{"compound": "Si2CN4", "space_group": "Aea2", "method": "HSEsol", "mean atomic volume [Å³/atom]": 13.1}
{"compound": "RaCN2", "space_group": "R-3m", "method": "r2SCAN+rVV10", "mean atomic volume [Å³/atom]": 21.8}
{"compound": "intermetallic NbCuAg", "space_group": "P4/nmm", "method": "r2SCAN", "mean atomic volume [Å³/atom]": 15.7}
{"compound": "Cu19Sn20I", "space_group": "P3m1", "method": "r2SCAN+rVV10", "mean atomic volume [Å³/atom]": 19.3}
{"compound": "Cu2SiS3", "space_group": "Imm2", "method": "HSE06", "mean atomic volume [Å³/atom]": 17.8}
{"compound": "B2TeO6", "space_group": "P-1", "method": "r2SCAN+rVV10", "mean atomic volume [Å³/atom]": 10.6}
{"compound": "Zn3Au2Cu9Pd2Sb2", "space_group": "I4/mmm", "method": "r2SCAN", "mean atomic volume [Å³/atom]": 14.4}
{"compound": "HfPo2", "space_group": "P-3m1", "method": "r2SCAN+rVV10", "mean atomic volume [Å³/atom]": 33.1}
{"compound": "LaMg2TaO6", "space_group": "Pc", "method": "r2SCAN", "mean atomic volume [Å³/atom]": 11.9}
{"compound": "intermetallic Pa3Pt", "space_group": "P42/mcm", "method": "r2SCAN", "mean atomic volume [Å³/atom]": 23.3}
{"compound": "Zn24S23", "space_group": "Cm", "system": "no spin", "method": "r2SCAN", "mean atomic volume [Å³/atom]": 19.6}
{"compound": "rubidium yttrium tin selenide (Rb3Y18Sn4Se17)", "space_group": "P1", "method": "r2SCAN", "mean atomic volume [Å³/atom]": 27.1}
{"compound": "Pd7Sc2Nb12Mo8Se8S32", "space_group": "R3m", "system": "no spin", "method": "r2SCAN", "mean atomic volume [Å³/atom]": 18.7}
{"compound": "thulium titanium oxide (Tm2TiO5)", "space_group": "C2/c", "method": "HSE06", "mean atomic volume [Å³/atom]": 13.9}
{"compound": "sodium strontium cobalt nitride (NaSr2CoN3)", "space_group": "P21/m", "method": "r2SCAN", "mean atomic volume [Å³/atom]": 18.3}
{"compound": "intermetallic NaFe4Pt2", "space_group": "P42/mnm", "method": "r2SCAN", "mean atomic volume [Å³/atom]": 15.7}
{"compound": "Pr7O8Te2", "space_group": "R-3m", "method": "r2SCAN+D4", "mean atomic volume [Å³/atom]": 19.2}
{"compound": "hafnium tin oxide (Hf3Sn7O20)", "space_group": "P2/m", "method": "r2SCAN", "mean atomic volume [Å³/atom]": 12.2}
{"compound": "TiPbNaRbO4", "space_group": "R3", "method": "r2SCAN", "mean atomic volume [Å³/atom]": 18.8}
{"compound": "ScZr2Co", "space_group": "Pnma", "method": "r2SCAN", "mean atomic volume [Å³/atom]": 20.2}
{"compound": "tantalum vanadium oxide (TaVO5)", "space_group": "P21/c", "observed": "TaVO5 (Pnma): volume 16.19 Å³/atom (diffraction)", "method": "r2SCANh", "mean atomic volume [Å³/atom]": 11.1}
{"compound": "titanium niobium telluride (TiNbTe4)", "space_group": "Cmcm", "method": "r2SCAN+D4", "mean atomic volume [Å³/atom]": 27.6}
{"compound": "barium hafnium zirconium oxide (Ba2HfZrO6)", "space_group": "Fm-3m", "method": "HSE06", "mean atomic volume [Å³/atom]": 14.7}
{"compound": "intermetallic Co5Ni", "space_group": "P-62m", "method": "r2SCAN", "mean atomic volume [Å³/atom]": 10.6}